When antiperovskite Sc3InN [Pm-3m] is calculated with PET-OMat-S (machine-learned potential), the V/N is 17.9 Å³ per atom. In the lab, Sc3InN (Pm-3m) shows a volume of 17.60 Å³/atom (diffraction).